DFT results

HSE06 gives Bi₆O₈Te (R-3) a computed minimum vertical gap between the valence and conduction bands of 2.71 eV, a computed electronic band gap E_g with SOC included of 2.24 eV, a mass density of 7.61 g/cm3 and an energy above the convex hull of competing phases of 26 meV atom⁻¹.
r²SCAN+rVV10 predicts that Pd₅Te₂ (C2/m) has a total magnetic moment per atom of 0.00 Bohr magnetons per atom.
r2SCAN gives Mo5AlGe2 (I4/mcm) a V/N of 15.1 Å3/atom.
r2SCAN predicts that Hf₆C₅H (C2/m) (ISPIN = 1) has a V/N of 12.5 Å3/atom.
r2SCAN predicts that CuAsSe (Pbcn) has a bulk modulus K of 68 GPa.
HSE06 predicts that DyTlTe₄ (P4/nbm) (remark: 4f levels left out) has a computed band-gap energy of 0.50 eV.
band alignment in G0W0 (on r²SCAN's bands) predicts that the (100) LuAP surface (Pnma) (remark: about 0.6 eV less on a face of like energy) has a G₀W₀ ionisation potential (IP) of 8.68 eV and a G0W0 electron affinity of the most stable surface of -0.17 eV.
r2SCAN gives CaH(BH4) (Pmn21) a V/N of 8.7 Å3/atom.
r²SCAN+rVV10 gives the (011) MoHfO₄ surface (P2₁/c) a surface energy σ of 1.57 J/m^2.
r2SCAN predicts that the (01-12) Al₃PtZr₂ surface (R-3m) has a surface energy σ of 2.02 J/m^2.
r2SCAN gives a neutral Se-site vacancy in Pd₃Rb₂Se₄ (Fddd) a total magnetic moment change ΔM upon vacancy formation of 0.00 Bohr magnetons.
As measured, Co3C (Pnma) has a bulk modulus of 237 GPa (synchrotron XRD in a diamond anvil cell). r2SCAN gives cementite-type tricobalt carbide a bulk modulus K of 250 GPa.
the study of a defect (r²SCAN, against HSE06's band edges) predicts that Mg at an interstitial site in IrSc₃O₆ (R-3) has a defect formation enthalpy at mid-gap E_F under the growth conditions most favourable to the defect of 4.55 eV and an interstitial formation energy at mid-gap (elemental reference) of 0.03 eV.
r2SCAN predicts that Pb₅HgTh₂ (Pbam) has a bulk modulus K of 66 GPa.
r²SCAN+rVV10 predicts that kesterite-type ZnCu₂SiTe₄ has a total magnetic moment per atom of 0.00 Bohr magnetons per atom.
r2SCAN gives Co₁₅Mg₁₆Ge₁₆As (I-42m) a bulk modulus K of 88 GPa.
Experiment gives FeWO4 (P2/c) a density of 7.5 g/cm³ (ferberite, natural mineral). r2SCAN gives wolframite-type iron tungstate a mass density of 7.65 g/cm3, an energy above the convex hull of competing phases of -8 meV atom⁻¹ and a cohesive energy of 6.05 eV per atom.
r2SCAN gives Sn₃Pd₅Ba (Cmcm) a formation energy of -0.64 eV per atom.
r2SCAN predicts that La₄S₃I (P6₃/mmc) has a formation energy of -2.13 eV per atom.
the study of a defect in DD-RSH-CAM (with r²SCAN's lattice and size correction) predicts that interstitial N in Sc2Se3 (Fddd) has a DD-RSH-CAM donor transition level below the conduction band minimum of 1.55 eV, an acceptor charge transition level (CTL) of the defect above E_V in DD-RSH-CAM of 0.44 eV and a distance of the deepest charge transition level from the closer band edge, calculated with DD-RSH-CAM of 0.44 eV.
r2SCAN gives the (211) surface of FeCo8 (I4/mmm) a surface energy σ of 2.70 J/m^2.
the study of a defect (r²SCAN, along one configuration coordinate) gives Co on the Ge site in α-germanium nitride a full width at half height of the defect luminescence band at 300 K of 0.45 eV and a defect Huang-Rhys factor S of 4.7.
r2SCAN predicts that IrLa₂Ge₂ (C2/m) has a bulk modulus K of 78 GPa.
r²SCAN+U predicts that MoO₅P (Cc) has a computed band-gap energy of 1.84 eV.